First-principles data

Crystal & Symmetry & Case & expt. & Theory & Remark & Result \\
\hline
HfZrSSe3 & P-3m1, trigonal & - & - & HSE06+D3(BJ) & - & calculated widest gap near the Fermi level 0.984 eV; calculated gap between filled and empty levels 0.984 eV \\
In6PAs5 & R3, rhombohedral & neutral Cu at an interstitial site, calculated in a cell of 24 atoms & - & HSE & - & calculated widest gap near the Fermi level 0.334 eV; calculated gap between filled and empty levels 0.000 eV \\
Ta2RuNiSi2 & R3m & neutral Ru vacancy, 24-atom cell & - & r²SCAN & - & mean outward shift of the defect site's first shell of neighbours -0.153 Å; largest shift of a host atom 0.408 Å \\
Ba3CaTe4 & Cmmm, orthorhombic & - & - & HSE & - & calculated widest gap near the Fermi level 2.270 eV; calculated gap between filled and empty levels 2.270 eV \\
U4Ir4TlIn & P4/m, tetragonal & - & - & PET-OMat-S (machine-learned potential) & - & formation energy -0.42 eV per atom \\
In5GaN5Sb & P3m1, trigonal & neutral N vacancy defect (site 4 of 5), supercell size: 36 atoms, reference: pure elements & - & WC & doubtful: it includes the strain energy of another functional's geometry & formation energy 1.75 eV \\
Zr2CuP & Amm2 & neutral P vacancy, 28-atom cell & - & HSE & - & density of states within about 0.4 eV of the Fermi level 0.535 states/eV per atom \\
RbTlI2(11-20) slab & R3m, rhombohedral & 9.8 Å thick layer & - & TASK & - & electron affinity 0.50 eV \\
ZrTaIr6 & P4/mmm & neutral Zr-on-Ir antisite (site 1 of 2), 32-atom cell & - & r²SCAN+SOC & - & density of states within about 0.4 eV of the Fermi level 0.522 states/eV per atom \\
Zr3CrAl2C2 & P3m1, trigonal & Mn at the Cr position, site fraction 1/4 & - & HSE & - & density of states within about 0.4 eV of the Fermi level 0.272 states/eV per atom; spin polarisation near the Fermi level 5.75 %; net spin moment of the cell 8.827 μB; largest spin moment on one atom 3.498 μB \\
CoNi & P-6m2, hexagonal & - & CoNi (alloy, Fm-3m): saturation moment per atom 1.235 μB (magnetic induction) & OFR2 & - & net magnetic moment 1.18 μB per atom \\
PdAuSnBi & P3m1, trigonal & neutral Au on the Pd site, supercell size: 36 atoms, reference: pure elements & - & r²SCAN & - & formation energy 0.71 eV \\
La2Y2O & P4/mmm, tetragonal & neutral Y on the La site, supercell size: 30 atoms, reference: pure elements & - & GGA-PBEsol & - & formation energy 0.17 eV \\
Fe2CoNi & R3m & - & - & MACE-MPA-0 (machine-learned potential) & without LO-TO splitting & highest zone-center phonon frequency 234 cm⁻¹ \\
YHf2Zr3N6 & P-1, triclinic & - & - & r²SCAN+SOC & - & density of states within about 0.4 eV of the Fermi level 0.294 states/eV per atom \\
AuAl7 & Fm-3m, cubic & Ge at the Al position (next to 12 Al), site fraction 1/56 & - & r²SCAN & - & lattice constant a 7.984 Å; mean distance from the doped site to its 12 nearest neighbours 2.837 Å; change in volume per atom 0.094 % \\